[PET-OMat-S (machine-learned potential)] orthorhombic O10 Ti1 V2 W1 (space group Pmn21, #31): ω_max(Γ) of the simulation cell = 971.0 cm⁻¹
[PBE+D3(BJ)] hexagonal Re1 S4 Sn1 (space group P-6m2, #187): unit-cell edge length a = 3.414 Å, c-axis length = 11.66 Å
[EAM (force field)] PtNi2CuAl6 (space group P3m1): bulk elastic modulus = 82 GPa
[GGA-PBEsol] trigonal Hf1 S1 Se1 (space group P3m1, #156), freestanding sheet, 1 ML (remark: doubtful): ionization energy = 5.97 eV
[r²SCAN] orthorhombic Hf3 N1 Zn1 (space group Cmcm, #63), neutral interstitial Zn, supercell size: 30 atoms: average DOS within approximately ±0.4 eV of the Fermi level = 0.496 states/eV per atom
[GGA-PBE] In (space group Im-3m): average DOS within approximately ±0.4 eV of the Fermi level = 0.479 states/eV per atom, ħω_p (directional average) = 9.829 eV, (ρλ)_avg over directions = 7.583 10⁻¹⁶ Ω m²; vs measured: In (I4/mmm): plasma energy 10.9 eV (unrestricted Drude plus two-Lorentz fit)
[PET-OMat-S (machine-learned potential)] YSc2N3 (space group P-3m1): lowest q = 0 optical phonon frequency ν_opt (minus sign if imaginary) = 143.6 cm⁻¹
[LDA] rhombohedral Al2 As3 Ga2 P1 (space group R3m, #160), (11-20) surface plane, film 3.9 angstroms in thickness: electron affinity = 3.98 eV
[GGA-PBEsol] rhombohedral NiS, (11-20) surface plane, film 14.1 angstroms in thickness: workfunction = 5.25 eV
[GGA-PBEsol] orthorhombic ordered Si0.5Ge0.5O2 (space group Pnc2, #30): effective mass of electrons = 0.32 m_0
[TPSS] CrBr3 (space group R-3), sheet, 1 layer: ionization energy = 6.49 eV
[GGA-PBEsol] trigonal Al2 In1 N6 Sc3 (space group P3m1, #156), neutral vacant Sc site (site 3 of 3), supercell size: 48 atoms: average nearest-neighbor outward relaxation at the defect site = 0.118 Å, maximum host-atom displacement = 0.123 Å
[GGA-PBEsol] Al4AsSb3 (space group Cm), neutral Sb-on-As antisite, 32-atom cell, from the pure elements: formation energy = 0.52 eV
[RPBE+D4] Mg2SiO4 (space group P-3m1), Na substituting for Mg (site 1 of 2), 25% Na: calculated maximum bandgap in the neighbourhood of the Fermi energy = 4.923 eV, calculated highest occupied to lowest unoccupied eigenvalue gap = 0.000 eV; vs measured: undoped Mg2SiO4 (forsterite, Pnma): band gap 8.4 eV (single crystal)
[LDA] hexagonal Mo1 Se1 Te1 (space group P-6m2, #187), Mo-site W (next to 6 Se), 1 out of 8 (remark: doubtful: it includes the strain energy of another functional's geometry): substitutional energy = 0.36 eV
[PBE+D3(BJ)] AlBNP (space group P-6m2): unit-cell edge length a = 3.158 Å, c-axis length = 6.524 Å, calculated density = 2.439 g/cc, ⟨dNN⟩ = 1.823 Å, mean P–neighbor distance (3 nearest neighbors) = 1.823 Å